Calculated properties

[BEEF-vdW] Ga3Hf2Nb3Ti3Zr (Cmm2): volume per atom = 18 Å³ per atom
[MACE-MPA-0 (machine-learned potential)] Lu3As2Bi (P-3m1): elastic modulus C44 = 55.30 GPa, Poisson's ratio (Hill) = 0.257, speed of sound (longitudinal, polycrystalline) = 3.555 km/s, transverse sound velocity v_t of the polycrystalline aggregate = 2.034 km/s, Debye characteristic temperature from elastic data = 229.7 K
[DFT-r2SCAN] CN2NbZr2 (Imm2): E_form = -1.5 eV atom⁻¹
[r2SCAN+SOC] intermetallic Ti2Pb (Cmcm): density of states N(E) averaged over approximately E_F ± 0.2 eV = 1.158 states/eV per atom
[DFT-PBEsol] LaYCoNiSe6 (R3): compression modulus = 93 GPa
[DFT-HSE06] ordered In0.25Al0.75As (Pmm2), lattice parameters set to InAl3P4 values: calculated band-gap energy = 1.8 eV
[DFT-HSE06] InMnGaF6 (indium manganese gallium fluoride) (P312): a-axis lattice constant = 5.463 angstrom, density = 3.806 g/cm^3, longest center-to-vertex distance in the F coordination polyhedron = 2.130 angstrom
[DFT-HSE06] intermetallic VCr (C2/c): volume per atom = 12 Å³ per atom
[DD-r2SCANH] Rb2LiRhBr6 (rubidium lithium rhodium bromide) (P-3m1), uniaxial strain ε = +2% along [11-20]: calculated band-gap energy = 4.3 eV
[DFT-PBEsol] intermetallic CaIn4Bi2 (C2/m): a-axis lattice constant = 11.11 angstrom, c = 7.906 angstrom, density = 7.969 g/cm^3, mean nearest-neighbour (NN) spacing = 3.227 angstrom, lattice angle β of the conventional cell = 102.7 °, mean Bi–neighbor distance (12 nearest neighbors) = 3.413 angstrom
[DFT-PBEsol] Ga2SnTe4 (gallium tin telluride) (C2/m): Debye characteristic temperature from elastic data = 141.7 K
[DFT (LDA)] intermetallic TiPdPtIn (F-43m): calculated band-gap energy = 0.0 eV
[MACE-MPA-0+D3(BJ) (machine-learned potential)] HfPt3S8 (hafnium platinum sulfide) (P-3m1), -3% (0001) biaxial strain: elastic strain energy = 21.91 meV per atom, mean in-plane stress σ_∥ (positive = tensile) = -5.995 GPa
[DFT-r2SCAN] Ta2O5 (Pmmn), +4.5% biaxial strain in the (001) plane, other dimensions held: mean nearest-neighbour (NN) spacing = 1.983 angstrom, shortest O–X distance (X in the first shell) = 1.939 angstrom, longest center-to-vertex distance in the O coordination polyhedron = 2.305 angstrom
[DFT-HSE06] AgZn2InS4 (silver zinc indium sulfide) (I-42m): calculated band-gap energy = 2.2 eV; vs measured: Ag0.5In0.5ZnS2 (alloy): optical gap 1.95 eV (solid solution of ZnS and AgInS2)
[DFT (LDA)] intermetallic Mg2Pd2Al (Immm), uniaxial strain ε = +1% along [001]: density of states N(E) averaged over approximately E_F ± 0.2 eV = 0.365 states/eV per atom, elastic strain energy = 0.399 meV per atom, uniaxial stress σ (positive in tension) = 0.884 GPa
[DFT-r2SCAN] CsRhTe2 (cesium rhodium telluride) (R-3m) (remark: without LO-TO splitting): maximum zone-center phonon frequency (no LO-TO splitting) = 191 cm^-1
[DFT-HSE06] Ga2AlN3 (gallium aluminum nitride) (P3m1), uniaxial strain ε = +1% along [0001]: calculated band-gap energy = 3.5 eV; vs measured: Ga2AlN3 (alloy, P63mc): band gap 4.09 eV (film, photoluminescence peak)
[DFT-r2SCAN] CF3Hf4 (Pm-3m): volume per atom = 13 Å³ per atom
[DFT (LDA)] ordered Sn0.8Ge0.2Te (I4), under +3.38% shear between [100] and [001] (remark: doubtful: the gap is so narrow that the bands may be crossed or inverted): calculated direct gap E_g,dir = 0.120 eV
[SCAN] HfIr2Si2 (hafnium iridium silicide) (I4/mmm): calculated band-gap energy = 0.0 eV
[r2SCAN+SOC] intermetallic Ta5Rh (P4/mmm): volume per atom = 17 Å³ per atom
[RPA@r2SCAN] intermetallic V5Os (Cmmm): E_form = -0.3 eV atom⁻¹
[AM05] intermetallic Cr10MnCu (C2/m) (remark: doubtful: it includes the strain energy of another functional's geometry): E_form = 0.4 eV atom⁻¹